filled skutterudite PrFe4P12 by optB86b-vdW (remark: 4f moments left out) -> net magnetic moment μ 0.00 μB per atom
KGaSnSe4 (No. 23), cell and ions relaxed in r2SCAN+rVV10 by DD-r²SCANH with spin-orbit coupling -> calculated E_gap 3.14 eV; vs experiment: KGaSnSe4 (β, monoclinic): band gap = 1.73 eV (composition K0.996Ga1.038Sn0.963Se4)
gamma-Sn3N4 by BLYP -> unit-cell parameter a 9.266 Å; vs experiment: a = 9.037 Å (γ, spinel)
Mn4Nb2O9 (No. 165) by r²SCAN+U -> calculated minimum direct band gap 2.57 eV
bixbyite-type Tm2S3 by r²SCAN+D3 -> average volume per atom 24.0 Å³/atom; vs experiment: volume = 24.35 Å³/atom (diffraction)
Ba2GdInSe5 (Cmc21) by revPBE+D3 -> average volume per atom 29.1 Å³/atom; vs experiment: volume = 29.57 Å³/atom (153 K, diffraction)
Sr-åkermanite (Sr2MgSi2O7), at the r²SCAN equilibrium geometry by an optimally tuned hybrid with spin-orbit coupling -> calculated E_gap 8.17 eV; vs experiment: optical gap = 7.29 eV (powder, 10 K, host exciton peak in synchrotron VUV excitation spectrum)
Bi2MnTe4 (No. 166) by revPBE (remark: it relaxed far from the starting structure; without LO-TO splitting) -> highest-frequency Γ mode without LO–TO splitting 144 1/cm
corundum-type Mg4Nb2O9 by DFT (r2SCAN) -> average volume per atom 10.8 Å³/atom; vs experiment: volume = 10.79 Å³/atom (diffraction)
Hg3AsS4Cl (No. 186), at the r²SCAN equilibrium geometry by HSE06 with spin-orbit coupling -> calculated minimum direct band gap 2.72 eV
bertrandite (Be4Si2O7(OH)2) by vdW-DF-cx -> average volume per atom 8.9 Å³/atom; vs experiment: volume = 8.94 Å³/atom (diffraction)
diaoyudaoite (NaAl11O17) by hybrid DFT (HSE06) -> calculated minimum direct band gap 6.48 eV; vs experiment: band gap = 6.0 eV (β-alumina)
scheelite-type CaMoO4 by LAK -> isotropic shear modulus 43.3 GPa, aggregate Young's modulus 112 GPa, aggregate Poisson's ratio 0.291, single-crystal elastic constant C11 157 GPa, single-crystal elastic constant C12 66.6 GPa, single-crystal elastic constant C13 55.3 GPa; vs experiment: shear modulus = 39.9 GPa (powellite, single crystal, 298 K, isotropic average), Young's modulus = 103 GPa, Poisson's ratio = 0.286 (tetragonal, single crystal, 298 K, Hill average of single-crystal constants, adiabatic, ultrasonic pulse), C11 = 145 GPa (tetragonal, single crystal, 298 K), C12 = 68.61 GPa (single crystal), C13 = 44.6 GPa (single crystal)
Sn2P2S6 (Pc) by OFR2 -> unit-cell parameter a 6.531 Å, b-axis length 7.483 Å, lattice parameter c 11.456 Å, interaxial angle β 123.99 °; vs experiment: a = 9.378, b = 7.488, c = 6.513 Å (ferroelectric monoclinic Pn, Pn setting, x-ray diffraction, on the paper's own axes)
PrRu4P12 (Im-3) by DFT-PBE -> bulk modulus B 164 GPa; vs experiment: bulk modulus = 207 GPa (filled skutterudite)
Be2SiO4 (R-3) by RPBE -> average volume per atom 9.3 Å³/atom; vs experiment: volume = 8.82 Å³/atom (diffraction)
MoOCl2 (No. 12) by r²SCAN+D4 (remark: in its own antiferromagnetic order) -> net magnetic moment μ 0.00 μB per atom
Au2HfAl (Fm-3m) by optB88-vdW -> average volume per atom 18.1 Å³/atom
KTaO3 (No. 221) by HSE06+D3 -> electronic contribution to the dielectric constant 4.51; vs experiment: electronic permittivity = 4.592
CoTiO3 (No. 148) by hybrid DFT (HSE06) -> formation enthalpy -2.54 eV per atom; vs experiment: formation enthalpy = -1207.5 kJ/mol (trigonal, 298 K)
ThCr2Si2-type LaPd2As2 by DFT-PBE -> average volume per atom 19.9 Å³/atom
InPS4 (No. 82), at the r²SCAN equilibrium geometry by hybrid DFT (HSE06) -> calculated E_gap 3.50 eV; vs experiment: band gap = 3.44 eV
Ti2Ag (No. 139) by r²SCAN+D3 -> unit-cell parameter a 2.913 Å, lattice parameter c 11.811 Å; vs experiment: a = 2.95 Å (MoSi2 type (C11b))
hexagonal Na3Sb by DFT (r2SCAN) -> unit-cell parameter a 5.340 Å, lattice parameter c 9.494 Å; vs experiment: a = 5.36, c = 9.5 Å (α, hexagonal)